DFT results

## PtS2 in R-3m, -2.4% biaxial strain in the (0001) plane
MACE-MPA-0+D3(BJ) (machine-learned potential) results
cell volume per atom: 18.7 A^3/atom
lab value: unstrained PtS2 (P-3m1): volume 18.26 Å³/atom (diffraction)

## trigonal CaLuNi$_{2}$As$_{2}$ in P$\bar{3}$m1
MS2 results
density of states within about 0.2 eV of the Fermi energy: 0.411 states/eV per atom

## monoclinic V$_{2}$Ti$_{2}$CN in Pm
PET-OMat-S (machine-learned potential) results
G$_{H}$: 98.82 GPa
polycrystalline Young's modulus (Hill): 256.3 GPa
ν (Hill average): 0.297
v$_{L}$ (polycrystal): 8.052 km s⁻¹
polycrystalline transverse sound velocity: 4.329 km s⁻¹
elastic Debye temperature θ$_{D}$: 633.2 K

## rhombohedral NaIBr$_{6}$ in R$\bar{3}$
DFT-PBEsol results
remark: doubtful
lowest ω$_{opt}$(Γ) (< 0 if imaginary): 34.72 cm⁻¹